{"formula": "MoPt2", "sg": "Immm", "case": "-0.8% biaxial strain in the (100) plane", "xc": "HSE06", "remark": "without LO-TO splitting", "highest zone-center phonon [cm-1]": 195}
{"formula": "SrLaPSe", "sg": "R3m", "xc": "vdW-DF2", "formation energy [eV/atom]": -1.97}
{"formula": "HfNi2Si2", "sg": "I4/mmm", "xc": "PBEsol+DMFT", "largest lasting moment of a d shell in the paramagnet [μB]": 0.037, "largest instantaneous moment of a d shell [μB]": 0.962, "mass enhancement of the quasiparticles": 1.133}
{"formula": "ordered Ba0.5Sr0.5N3Cl", "sg": "Pm", "xc": "PBEsol", "calculated band gap [eV]": 4.06}
{"formula": "Ga2Ti6C", "sg": "P4/mmm", "xc": "PBEsol+SOC", "density of states within about 0.2 eV of the Fermi level [states/eV per atom]": 1.058}
{"formula": "AgBaSi6", "sg": "P4/mmm", "xc": "PBEsol", "volume [Å³/atom]": 19.1}
{"formula": "MoWSi", "sg": "Pmmn", "xc": "PBEsol", "formation energy [eV/atom]": -0.25}
{"formula": "TaRuSi", "sg": "Cmcm", "xc": "MACE-MPA-0 (machine-learned potential)", "lowest optical phonon at the zone centre (negative if imaginary) [cm⁻¹]": 83.20}
{"formula": "monoclinic gallium(III) selenide", "case": "(010)-plane biaxial strain: +1.5%", "xc": "r2SCAN", "volume [Å³/atom]": 25.8, "lab value": "unstrained Ga2Se3 (Cc): volume 24.56 Å³/atom (diffraction)"}
{"formula": "B20 manganese monogermanide", "case": "at a pressure of 5 GPa", "xc": "PBEsol+DMFT", "largest lasting moment of a d shell in the paramagnet [μB]": 1.438, "largest instantaneous moment of a d shell [μB]": 2.379, "mass enhancement of the quasiparticles": 3.067}
{"formula": "MgTi2LaC", "sg": "P4/mmm", "xc": "HSE06", "calculated band gap [eV]": 0.00}
{"formula": "VCdInBr6", "sg": "P312", "xc": "LDA", "magnetic moment [μB/atom]": 0.22}
{"formula": "FeSeS", "sg": "Pmn21", "case": "[010]–[001] shear strain: +2.25%", "xc": "r2SCAN", "remark": "without LO-TO splitting", "highest zone-center phonon [cm-1]": 410}
{"formula": "ReVS3Te", "sg": "P3m1", "case": "in the MoReS3Te lattice", "xc": "LDA", "density of states within about 0.2 eV of the Fermi level [states/eV per atom]": 0.864, "largest spin moment on one atom [μB]": 0.001}
{"formula": "Lu3LaS4TeSe", "sg": "P1", "xc": "r2SCAN", "formation energy [eV/atom]": -2.19}
{"formula": "Zn2Hg2BeSe5", "sg": "I-4m2", "xc": "PET-OMAD-S (machine-learned potential)", "remark": "without LO-TO splitting", "highest zone-center phonon [cm-1]": 473}